[DFT (PBEsol)] tetragonal Cu4Pt5Co (space group #123): formation energy = -0.11 eV/atom
[hybrid DFT (HSE06)] tetragonal CrCs2F4 (space group #139) (remark: not the ground state): magnetic moment = 0.00 μB/atom
[DFT (r2SCAN)] triclinic Al10GaInN10As2 (space group #1): lattice constant a = 6.180 Å, lattice constant b = 6.588 Å, lattice constant c = 8.604 Å, density = 4.126 g/cm³, mean distance to the nearest neighbour = 1.937 Å, shortest distance from In to its first shell of neighbours = 2.184 Å
[r2SCAN0] wurtzite cadmium sulfide, started as wurtzite: calculated smallest direct gap = 3.202 eV [observed: band gap 2.42 eV (hexagonal)]
[DD-RSH-CAM] C12H4F4Cl2Se2 (space group P-1): calculated band gap = 4.05 eV
[MACE-MPA-0 (machine-learned potential)] monoclinic TaCu2LiSeS3 (space group #5): shear modulus (Hill average) = 13.34 GPa, Young's modulus (Hill average) = 33.59 GPa, highest zone-centre vibration of the computed cell = 408.3 cm⁻¹, energy relative to the Cm order = -0.326 meV/atom, Poisson's ratio (Hill average) = 0.259, longitudinal speed of sound in a polycrystal = 3.135 km/s
[r2SCAN0] tetragonal CTe2 (carbon ditelluride) (space group #136), at 1.5 GPa: calculated band gap = 1.29 eV
[AM05] Hf2TeSe (space group P-6m2): volume = 20.4 Å³/atom
[DFT-LDA] rhombohedral CoPtO2 (space group #166): density of states within about 0.2 eV of the Fermi level = 0.141 states/eV per atom
[DFT (r2SCAN)] cubic LaAgRb2Cl6 (space group #225), -1.5% biaxial strain in the (110) plane: energy relative to the unstrained cell = 1.630 meV/atom, mean in-plane stress, positive in tension = -0.501 GPa
[HSE06+D3] triclinic C8Br8O2Te2 (space group #2): density = 3.351 g/cm³, mean distance to the nearest neighbour = 1.684 Å, lattice constant a = 6.168 Å, lattice constant b = 6.346 Å, lattice constant c = 14.47 Å, mean distance from the Br site to its first shell of neighbours = 1.919 Å
[EAM (force field)] tetragonal Ni4Co5 (space group #139): shear modulus (Hill average) = 77.46 GPa, Young's modulus (Hill average) = 204.1 GPa, elastic constant C11 = 299.3 GPa, elastic constant C12 = 122.8 GPa, elastic constant C13 = 138.1 GPa, elastic constant C33 = 283.7 GPa
[DFT (r2SCAN)] hexagonal ZnS (zinc sulfide) (space group #186), +1.5% uniaxial strain along [1-100]: volume = 19.7 Å³/atom [observed: unstrained ZnS (16-layer polytype, P63mc): volume 19.78 Å³/atom (diffraction)]
[DFT (r2SCAN)] tetragonal WV2HfO10 (space group #75), at 10 GPa: volume = 11.5 Å³/atom
[DFT (PBEsol)] AgCo4Ni3 (space group P3m1): density of states within about 0.2 eV of the Fermi level = 1.048 states/eV per atom, spin polarisation near the Fermi level = -67.12 %, shear modulus (Hill average) = 85.61 GPa, Young's modulus (Hill average) = 226.1 GPa, elastic constant C11 = 356.0 GPa, elastic constant C12 = 168.9 GPa
[HSE06+D3(BJ)] C32H22CuN8O4S4 (space group P1): magnetic moment = 0.01 μB/atom
[DFT (PBEsol)] Co3Pt2PdNi2 (space group Pmmm), +2.4% uniaxial strain along [001], other dimensions held: reflectance at 589 nm = 71.60 %, refractive index at 589 nm = 2.490, extinction coefficient at 589 nm = 4.785, refractive index at 193 nm = 1.212, extinction coefficient at 193 nm = 1.655
[hybrid DFT (HSE06)] tetragonal MnZn4Se4Te (space group #82), on the lattice of Cd4MnSe4Te: bulk modulus = 24 GPa
[hybrid DFT (HSE06)] orthorhombic MnCsFrF5 (space group #47), on the lattice of FrRbMnF5: bulk modulus = 28 GPa
[DFT (PBEsol)] orthorhombic Ir10WV (space group #44): volume = 14.1 Å³/atom
[DFT (PBEsol)] tetragonal Zn2CuCdSe4 (space group #121): volume = 23.0 Å³/atom
[DFT (r2SCAN)] tetragonal PbFe5 (space group #123), spins ferromagnetic: calculated band gap = 0.00 eV
[MS-B86bl] corundum-type vanadium sesquioxide, +1% biaxial strain in the (11-20) plane, other dimensions held: density of states within about 0.2 eV of the Fermi level = 0.333 states/eV per atom, spin polarisation near the Fermi level = 100 %, largest spin moment on one atom = 1.918 μB [observed: unstrained V2O3 (R-3c): ordered moment 1.2 μB (for V)]
[hybrid DFT (HSE06)] LiLa2RuO6 (space group P21/c), +2% uniaxial strain along [100]: magnetic moment = 0.30 μB/atom
[PBEsol+SOC] cubic CmPt2 (space group #227): magnetic moment = 2.20 μB/atom
[RS-DDH] GeS2 (space group I-42d), +1.5% uniaxial strain along [001]: calculated smallest direct gap = 4.167 eV
[DFT (PBEsol)] ZrAg3 (space group P4/nmm): volume = 18.0 Å³/atom
[MACE-MPA-0 (machine-learned potential)] MnAl2GeO6 (space group R3): volume = 9.8 Å³/atom
[DFT (PBEsol)] tetragonal NiTiSi2 (space group #123): density of states within about 0.2 eV of the Fermi level = 0.485 states/eV per atom, mean Fermi velocity = 4.145 10⁵ m/s, shear modulus (Hill average) = 53.16 GPa, Young's modulus (Hill average) = 144.5 GPa, Poisson's ratio (Hill average) = 0.359
[EV93] Ga6AlP6As (space group R3m) (remark: doubtful): electron effective mass = 0.33 m_e
[hybrid DFT (HSE06)] monoclinic HfLi2K2Te4 (space group #12): density = 4.780 g/cm³, mean distance to the nearest neighbour = 2.906 Å, lattice constant a = 16.12 Å, lattice constant b = 4.325 Å, lattice constant c = 8.309 Å, β of the conventional cell = 110.5 °
[PET-OMat-S (machine-learned potential)] Fe4CoPd3 (space group P4/mmm): bulk modulus = 155 GPa